crystal; symmetry; case; experimental value; method; remark; result
orthorhombic Al6PAs5; C222; -0.75% (001) biaxial strain; -; OFR2; -; average volume per atom 22.1 A^3/atom
tetragonal NbZrAs; I4/mmm; +1.6% (001) biaxial strain; -; optB88-vdW; -; average volume per atom 19.1 A^3/atom
tetragonal Zn4W2TiSc5; I4mm; -; -; PET-OMat-S (machine-learned potential); -; bulk elastic modulus 87 GPa
rhombohedral Mg2SSe; R-3m; under 2.5 GPa; -; WC; -; calculated Eg 2.00 eV
β-Li3Sb; -; under +2.4% shear between [110] and [001]; unstrained Li3Sb (β, Fm-3m): band gap 1.25 eV; DFT (LDA); -; calculated Eg 0.67 eV
monoclinic HgCdSTe; Pm; -; -; PET-OMat-S (machine-learned potential); -; "GH 13.34 GPa; polycrystalline Young's modulus (Hill) 36.11 GPa; largest normal-mode wavenumber at the simulation cell's Brillouin-zone center 242.4 cm⁻¹; Poisson's ratio (Voigt–Reuss–Hill average) 0.353; vL (polycrystal) 3.066 km s⁻¹; polycrystalline shear wave velocity 1.461 km s⁻¹"
tetragonal Be4CsP3; P4/mmm; uniaxial strain ∥ [100]: -1%; -; DFT-PBEsol; without LO-TO splitting; ω_max(Γ) 614 cm⁻¹
monoclinic TaHf3S6Te2; C2/m; -; -; DFT (LDA); doubtful: it includes the strain energy of another functional's geometry; enthalpy of formation -1.31 eV atom⁻¹
orthorhombic HgSO4; Pmn21; -; volume 12.65 Å³/atom (diffraction); DFT-PBEsol; -; average volume per atom 12.8 A^3/atom
trigonal Mg3HgSeTe3; P3m1; -; -; PET-MAD-S 1.6 (machine-learned potential); -; average volume per atom 32.3 A^3/atom
Hg3Cd3SeTe5; P3m1; -; -; DFT-r2SCAN; without LO-TO splitting; ω_max(Γ) 178 cm⁻¹
CaGeO3 perovskite; Pnma; -2.25% (100) biaxial strain; unstrained CaGeO3 (Pnma): volume 10.32 Å³/atom (diffraction); r2SCAN+D3(BJ); -; average volume per atom 10.0 A^3/atom
trigonal Ni2LaBaP2; P-3m1; cell parameters taken from BaLaNi2As2; -; DFT-r2SCAN; -; "average nearest-neighbor distance ⟨dNN⟩ 2.689 Å; ⟨dNN⟩ (P site, 3-fold coordination) 2.394 Å"
BaSrCu4; Immm; -; -; DFT-PBEsol; -; average volume per atom 22.3 A^3/atom
CaAuCd3; I4mm; -; -; DFT (LDA); doubtful: it includes the strain energy of another functional's geometry; enthalpy of formation -0.35 eV atom⁻¹
tetragonal SnNbTa; I4mm; -; -; DFT-r2SCAN; -; intrinsic resistivity at 300 K 20.6 micro-ohm cm